{"formula": "monoclinic Ag2Br6Cl", "sg": "C2/c, monoclinic", "xc": "r2SCAN+rVV10", "V/N [A^3/atom]": 29.1}
{"formula": "monoclinic Tl3NdSm2S6", "sg": "C2/m, monoclinic", "xc": "r2SCAN+rVV10", "V/N [A^3/atom]": 27.1}
{"formula": "orthorhombic BaIn", "sg": "Cmcm, orthorhombic", "xc": "r²SCAN", "V/N [A^3/atom]": 36.5}
{"formula": "orthorhombic ErPt", "sg": "Pnma, orthorhombic", "xc": "r²SCAN", "V/N [A^3/atom]": 21.2}
{"formula": "orthorhombic Ta6Fe5Ru", "sg": "Cmmm, orthorhombic", "xc": "r²SCAN", "V/N [A^3/atom]": 14.6}
{"formula": "tetragonal ZrTaMnRu", "sg": "P4mm, tetragonal", "xc": "r²SCAN", "V/N [A^3/atom]": 15.8}
{"formula": "orthorhombic MgNiGa2", "sg": "Cmcm, orthorhombic", "xc": "r²SCAN", "V/N [A^3/atom]": 15.2}
{"formula": "tetragonal CaPd2Ga2", "sg": "I4/mmm, tetragonal", "xc": "r²SCAN", "V/N [A^3/atom]": 18.7}
{"formula": "ZrV2", "sg": "P63/mmc", "xc": "r²SCAN", "V/N [A^3/atom]": 17.0, "measured": "ZrV2 (Fd-3m): volume = 17.09 Å³/atom (diffraction)"}
{"formula": "hexagonal Mo4Co3", "sg": "P6/mmm, hexagonal", "xc": "r²SCAN", "V/N [A^3/atom]": 13.4}
{"formula": "orthorhombic Sc6InAl5", "sg": "Immm, orthorhombic", "xc": "r²SCAN", "V/N [A^3/atom]": 19.7}
{"formula": "triclinic CuMn7(PO4)12", "sg": "P1, triclinic", "xc": "r2SCAN+U", "V/N [A^3/atom]": 11.4}
{"formula": "triclinic Li6CuB4O10", "sg": "P1, triclinic", "xc": "r²SCAN", "V/N [A^3/atom]": 9.3, "measured": "volume = 9.40 Å³/atom (153 K, diffraction)"}
{"formula": "Nb7S8", "sg": "P3m1", "xc": "r²SCAN", "V/N [A^3/atom]": 16.9}
{"formula": "rhombohedral CsReCl6", "sg": "R-3, rhombohedral", "xc": "r2SCAN+rVV10", "V/N [A^3/atom]": 27.0}
{"formula": "triclinic K3TcO2(CN)4", "sg": "P-1, triclinic", "xc": "r²SCAN", "V/N [A^3/atom]": 19.1, "measured": "volume = 18.93 Å³/atom (90 K, diffraction)"}
{"formula": "monoclinic NiRh3Ge4", "sg": "Pm, monoclinic", "xc": "r²SCAN", "V/N [A^3/atom]": 14.8}
{"formula": "cubic ZrIr2Zn", "sg": "Fm-3m, cubic", "xc": "r²SCAN", "V/N [A^3/atom]": 15.7}
{"formula": "PHSeS", "sg": "P1", "xc": "r2SCAN+rVV10", "V/N [A^3/atom]": 19.5}
{"formula": "orthorhombic CsLiLa2S4", "sg": "Cmcm, orthorhombic", "xc": "r2SCAN+rVV10", "V/N [A^3/atom]": 27.8}
{"formula": "monoclinic C4H8Cd3N6O10S2", "sg": "P21/c, monoclinic", "xc": "r2SCAN+rVV10", "V/N [A^3/atom]": 11.4, "measured": "volume = 11.54 Å³/atom (296 K, diffraction)"}
{"formula": "orthorhombic Fe3Co", "sg": "Cmmm, orthorhombic", "xc": "r²SCAN", "V/N [A^3/atom]": 11.5}
{"formula": "Cs2ZnBiH", "sg": "P21/m", "xc": "r2SCAN+rVV10", "V/N [A^3/atom]": 36.1}
{"formula": "monoclinic RbLiYI5", "sg": "C2/c, monoclinic", "xc": "r2SCAN+rVV10", "V/N [A^3/atom]": 42.2}